Calculated properties

| compound | space group | system | theory | remark | result | experiment |
|---|---|---|---|---|---|---|
| Nd₅Co₂O₁₂ | C2/m | - | r2SCAN meta-GGA | - | theoretical density 6.49 g/cc; formation energy with respect to competing phases 8 meV per atom; density of states at the Fermi energy 0.26 per eV per atom | - |
| ZrPtSi | Pnma | (112) slab | r2SCAN meta-GGA | - | surface formation energy 2.0 J/m² | - |
| K₂Ca(SeO₃)₂ | R3̄m | (0001) slab | r2SCAN+rVV10 | - | ionization potential (IP) 4.7 eV | - |
| Au₂SbS₂ | C2/m | - | r2SCAN+rVV10 | - | net magnetic moment μ 0.0 μB/atom | - |
| Ti₄GaN₂ | Cmcm | (130) slab | the study of adsorption in HSE06+D4 (starting from r2SCAN's structures) | - | O adsorption energy (HSE06+D4) -2.66 eV | - |
| Sc₄ZrN₅ | I4/m | (310) slab | r2SCAN meta-GGA | - | NH₃ adsorption energy ΔE_ads in the molecular state from r2SCAN -0.74 eV | - |
| Ag2CuSbS4 | I-42m | - | r2SCANh | - | formation energy -0.2 eV atom⁻¹ | - |
| ZnTe (zinc telluride) | - | (110) slab, against: water | band alignment in G0W0 (on r2SCAN's bands) | - | G0W0 ionization potential 6.19 eV; electron affinity χ at the G_0W_0 level 3.54 eV; CBM energy above the H⁺/H₂ redox level at pH 7 (G₀W₀) 0.48 eV; G0W0 driving force for oxygen evolution at pH 7 0.93 eV; limiting driving force for water splitting at pH 7 on the most stable surface (G0W0) 0.48 eV | ionisation energy = 5.76 eV ((110) face); ZnTe (cubic, F-43m): electron affinity = 3.5 eV |
| Fe₁₄CoGa | Cmmm | - | r2SCAN meta-GGA | - | maximum local moment m_max 2.83 μB; volume magnetization μ0M 2.38 T; abs(P(EF)) 35 %; magnetic energy difference ΔE = E_other − EFM (lowest-energy other order) 99 meV per magnetic atom | - |
| IrAsTe | P2₁3 | - | HSE06 hybrid DFT | - | calculated bandgap 1.5 eV | - |
| Zr2InN | P63/mmc | (10-10) surface | DFT-LDA | - | vacuum work function 4.0 eV | - |
| NdCoSi2 | Cmcm | - | RPBE | - | ΔE(*Cl) − ΔE(*OH) (GGA-RPBE) -0.712 eV | - |
| HfTaRe | Imma | (101) slab | r2SCAN meta-GGA | - | surface formation energy 3.2 J/m² | - |
| AgTa₂Te₄ | C2/m | - | r2SCAN meta-GGA | - | net magnetic moment μ 0.0 μB/atom | - |
| Ba2CuWO6 | I4/mmm | (101) surface | r2SCAN meta-GGA | may be polar | surface formation energy 1.0 J/m² | - |
| Al₃₁Si₁₆SbTe₁₆ | P2 | - | HSEsol | - | volume per atom 26 Å³/atom | - |
| Y₅Ga₃ | C2/c | nonmagnetic calculation | r2SCAN meta-GGA | - | theoretical density 5.17 g/cc; cohesive energy 4.24 eV atom⁻¹; density of states at the Fermi energy 0.65 per eV per atom | - |
| Mn5B3 | I4/mcm | - | r2SCAN meta-GGA | - | volume per atom 9 Å³/atom | - |
| L10 PtZn | - | (001) slab | r2SCAN meta-GGA | - | vacuum work function 4.1 eV | - |
| AgCd₂AlTe₄ | I4̄ | - | r2SCAN+rVV10 | - | formation energy -0.5 eV atom⁻¹ | - |
| KPt₅ | P6/mmm | (202̄1) slab | r2SCAN meta-GGA | - | surface formation energy 1.3 J/m² | - |
| NaTl₃S₂ | Pmc2₁ | - | HSE06 hybrid DFT | - | calculated bandgap 1.1 eV | - |
| wolframite-type magnesium tungsten oxide | P2/c | - | HSE06 hybrid DFT | - | volume per atom 11 Å³/atom | volume = 10.98 Å³/atom (diffraction) |
| CuIn2AsTe2 | Cc | - | HSE06 hybrid DFT | - | calculated bandgap 0.7 eV | - |